First-principles data

We ran HSE03 on a sheet of In4Ga4Se5S3 and found that its calculated energy gap is 2.21 eV.

We ran HSE06 on a (11-20) slab of zinc(II) selenide (approx. thickness 8 Å, Te instead of the outermost Se) and found that its calculated energy gap is 3.10 eV.

We ran LDA on a sheet of 2H-WS2 [P63/mmc] (5 layers) and found that its calculated energy gap is 1.05 eV. Experiment gives WS2 (P63/mmc) an optical gap of 1.98 eV (nanostructure, 1 layer, room-temperature photoluminescence).

We ran r²SCAN on AuIn4 intermetallic [Ccce, no. 68] and found that its calculated energy gap is 0.00 eV.

We ran HSE06 on the (001) face of calcium molybdate [I4_1/a, no. 88] (slab thickness = 11.1 Å) and found that its calculated energy gap is 4.81 eV. As measured, bulk CaMoO4 (I41/a) has a band gap of 3.87 eV (powder, optical band gap).

When the (010) face of ZnAsS [Pnma, no. 62] (slab thickness = 3.7 Å) is calculated with LDA, the calculated energy gap is 0.93 eV.

We ran PBEsol on the (0001) surface of rhombohedral Sb [R-3m] (7.3 Å film) and found that its calculated energy gap is 0.00 eV. Experiment gives bulk Sb (amorphous) a band gap of 0.1 eV.

We ran GLLB-SC on rocksalt zinc(II) oxide [Fm-3m, no. 225] and found that its calculated energy gap is 2.28 eV. When ZnO (phase not stated) is measured, the band gap is 3.37 eV (bulk literature value).

We ran LDA+SOC on a 2D form of indium gallium selenide (InGaSe2) [P6_3mc, no. 186] (1-layer-thick film) and found that its calculated energy gap is 1.32 eV.

When gallium aluminum nitride (GaAl5N6) [Cm, no. 8] is calculated with PBE0, the calculated energy gap is 5.67 eV.

We ran LDA on lead ruthenium oxide (PbRuO4) [P-42_1m, no. 113] and found that its calculated energy gap is 0.00 eV.

When As2FeAlO6 [R3m, no. 160] is calculated with PBEsol0, the calculated energy gap is 3.68 eV.

When HfTiO4 [P21212] is calculated with PBEsol, the calculated energy gap is 2.74 eV. In experiments on HfTiO4 (orthorhombic, Pbcn), the optical gap is 3.42 eV (film, annealed, indirect allowed transition, XPS Hf:Ti 0.38:0.62, optical absorption).

When GeSnO4 [Cmmm, no. 65] is calculated with HSE06@PBE, the calculated energy gap is 2.79 eV.

We ran PBE on the (10-10) face of aluminum gallium nitride (AlGaN2) [R-3m, no. 166] (slab thickness = 3.4 Å) and found that its calculated energy gap is 0.25 eV.

We ran WC on a (111) film of Pt3Zn (about 9 Å thick, with Li for the outermost Zn) and found that its calculated energy gap is 0.00 eV.

When the (11-20) face of h-magnesia [P6_3/mmc, no. 194] (slab thickness = 3.5 Å) is calculated with HSE06@PBE, the calculated energy gap is 4.54 eV. Experimentally, bulk MgO (Fm-3m) has a band gap of 7.83 eV.

We ran HSE06@PBE on orthorhombic ZnSb [Pbca] (remark: doubtful: the step to a band edge, which was taken from another method's bands, may not hold here) and found that its calculated energy gap is 0.53 eV. When it is measured, the band gap is 0.53 eV (orthorhombic Pbca).

When the (11-20) face of AlBN2 [R3m, no. 160] (slab thickness = 7.2 Å) is calculated with HSE03, the calculated energy gap is 2.76 eV.

We ran HSEsol on sodium ytterbium sulfide (NaYbS2) [R-3m, no. 166] (remark: 4f levels left out) and found that its calculated energy gap is 3.25 eV. Experimentally, NaYbS2 (R-3m) has a band gap of 2.7 eV (optical absorption).

We ran LDA on the (100) surface of HgZnF4 [Cmmm] (7.0 Å film) and found that its calculated energy gap is 1.65 eV.

When the (11-20) face of indium gallium phosphide (In2GaP3) [P3m1, no. 156] (slab thickness = 8.1 Å) is calculated with optB88-vdW, the calculated energy gap is 1.34 eV.

We ran r2SCAN+D4 on RbKBa3Sr3 [Pm] and found that its calculated energy gap is 0.00 eV.

We ran PBE0@PBE on the (100) face of ferroelectric orthorhombic hafnia (slab thickness = 7.9 Å) and found that its calculated energy gap is 6.62 eV. When bulk HfO2 (phase not stated) is measured, the band gap is 5.9 eV.

When NaLiNb2O6 [R3] is calculated with GW (G0W0@PBE), the calculated energy gap is 4.64 eV.

When TiGe2O6 [C2/c, no. 15] is calculated with PBEsol, the calculated energy gap is 3.26 eV.

We ran PBEsol on the (100) surface of CoAuAs2S2 [P21] (17.6 Å film) and found that its calculated energy gap is 0.00 eV.

When LaCo4Ni intermetallic [Cmmm, no. 65] is calculated with PBEsol, the calculated energy gap is 0.00 eV.

When the (11-20) face of bismuth antimonide [R3m, no. 160] (slab thickness = 11.1 Å) is calculated with HSE06 (remark: doubtful: the step to a band edge, which was taken from another method's bands, may not hold here), the calculated energy gap is 0.23 eV.

We ran PBEsol on the (0001) face of Mn3Pt intermetallic [P6_3/mmc, no. 194] (slab thickness = 7.9 Å) (remark: doubtful) and found that its calculated energy gap is 0.00 eV. In the lab, bulk Mn3Pt (cubic L1_2, Pm-3m) shows a band gap of 0 eV (metallic, no gap).

When the (11-20) face of Hg5SSe2Te2 [R3m, no. 160] (slab thickness = 4.5 Å) is calculated with PBE, the calculated energy gap is 1.16 eV.

When the (11-20) face of Ge4Si3C [P3m1, no. 156] (slab thickness = 9.4 Å) is calculated with PBEsol, the calculated energy gap is 0.00 eV.